## Ba2Bi2O2S3 [C2/m, #12], (100) plane strained biaxially by -2.25%
PBEsol results
remark: without LO-TO splitting
top optical phonon: 549 cm⁻¹

## Ga4Al3PAs6 [R3m]
PBEsol results
remark: without LO-TO splitting
top optical phonon: 403 cm⁻¹

## Cu3PSe4 [P-43m, #215]
LDA results
remark: without LO-TO splitting
top optical phonon: 312 cm⁻¹

## CaYC4 [Cmmm, #65], +3% [001] uniaxial strain, lateral dimensions fixed
PET-MAD-S 1.6 (machine-learned potential) results
remark: without LO-TO splitting
top optical phonon: 1840 cm⁻¹

## SbGaSe2Te [Cm]
r2SCAN+D3(BJ) results
remark: without LO-TO splitting
top optical phonon: 218 cm⁻¹

## MgZn3S3Se [Amm2]
PBEsol results
remark: without LO-TO splitting
top optical phonon: 354 cm⁻¹

## LaZn4Ag2 [I4/mmm, #139]
PET-OMAD-S (machine-learned potential) results
remark: without LO-TO splitting
top optical phonon: 227 cm⁻¹

## In2Al3P5 [I-4m2], at 1 GPa
PBEsol results
remark: without LO-TO splitting
top optical phonon: 446 cm⁻¹

## LiZnP [P63mc]
PBEsol results
remark: without LO-TO splitting
top optical phonon: 347 cm⁻¹
experiment: LiZnP (F-43m): highest zone-centre phonon 363 cm⁻¹ (Raman scattering)

## S [C2221]
PET-MAD-S 1.6+D3(BJ) (machine-learned potential) results
remark: without LO-TO splitting
top optical phonon: 543 cm⁻¹
experiment: S (orthorhombic (rhombic), Fddd): highest zone-centre phonon 473 cm⁻¹ (polycrystal, 300 K, Raman-active Ag internal mode, Raman scattering)

## CoPdCu2In [P3m1], on the lattice of CoPdAu2In
r2SCAN results
remark: without LO-TO splitting
top optical phonon: 182 cm⁻¹

## V5Au [Cmmm, #65]
PBEsol results
remark: without LO-TO splitting
top optical phonon: 293 cm⁻¹

## K3RbGe2As4 [Cm], -1% uniaxial strain along [100]
PBEsol results
remark: without LO-TO splitting
top optical phonon: 270 cm⁻¹

## LiScSn2O6 [R3, #146], same cell size and shape as LiAlSn2O6
r2SCAN results
remark: without LO-TO splitting
top optical phonon: 767 cm⁻¹

## La6Al2NO [Fm-3m, #225]
PBEsol results
remark: without LO-TO splitting
top optical phonon: 379 cm⁻¹

## CuGePSe [R3m, #160]
r2SCAN results
remark: without LO-TO splitting
top optical phonon: 383 cm⁻¹

## CGe5Si2 [Pmm2]
GFN1-xTB (tight binding) results
remark: without LO-TO splitting
top optical phonon: 424 cm⁻¹

## CsClF [I4/mmm, #139]
SG4 results
remark: without LO-TO splitting
top optical phonon: 408 cm⁻¹

## Ba2Rh2Si3Ge3 [C2], -1.5% uniaxial strain along [001]
PET-OMAD-S (machine-learned potential) results
remark: without LO-TO splitting
top optical phonon: 347 cm⁻¹

## In3GaSe2S2 [R3m], +3% uniaxial strain along [11-20]
optB88-vdW results
remark: without LO-TO splitting
top optical phonon: 273 cm⁻¹

## YAuAgMg [F-43m, #216]
PBEsol results
remark: without LO-TO splitting
top optical phonon: 213 cm⁻¹

## Cu2GeS3 [Imm2]
PBEsol results
remark: without LO-TO splitting
top optical phonon: 386 cm⁻¹

## YbPt2Si2 [I4/mmm]
PBEsol results
remark: without LO-TO splitting
top optical phonon: 445 cm⁻¹

## TaWMoSi6 [Fmm2, #42]
PET-MAD-S 1.6 (machine-learned potential) results
remark: without LO-TO splitting
top optical phonon: 412 cm⁻¹

## ordered Mg0.2Hg0.6Zn0.2Te [R3m, #160], +2.4% [11-20] uniaxial strain, lateral dimensions fixed
MACE-MPA-0 (machine-learned potential) results
remark: without LO-TO splitting
top optical phonon: 242 cm⁻¹

## TiWVC3 [P3m1, #156], (10-10) plane strained biaxially by +1%
PET-OMAD-S (machine-learned potential) results
remark: without LO-TO splitting
top optical phonon: 683 cm⁻¹

## LaFe2Ge2 [I4/mmm, #139]
GAM results
remark: without LO-TO splitting
top optical phonon: 314 cm⁻¹

## GeSbS3 [R-3, #148], same cell size and shape as GeSbSe3
LDA results
remark: without LO-TO splitting
top optical phonon: 363 cm⁻¹

## TiTaMnPt [F-43m]
r2SCAN results
remark: without LO-TO splitting
top optical phonon: 243 cm⁻¹

## CaRu2Al3 [P4/mmm]
PBEsol results
remark: without LO-TO splitting
top optical phonon: 374 cm⁻¹

## CsTe [Pbam, #55]
PET-OMAD-S (machine-learned potential) results
remark: without LO-TO splitting
top optical phonon: 169 cm⁻¹

## Mn3HgSe2Te2 [P3m1]
PBEsol results
remark: not the ground state; without LO-TO splitting
top optical phonon: 220 cm⁻¹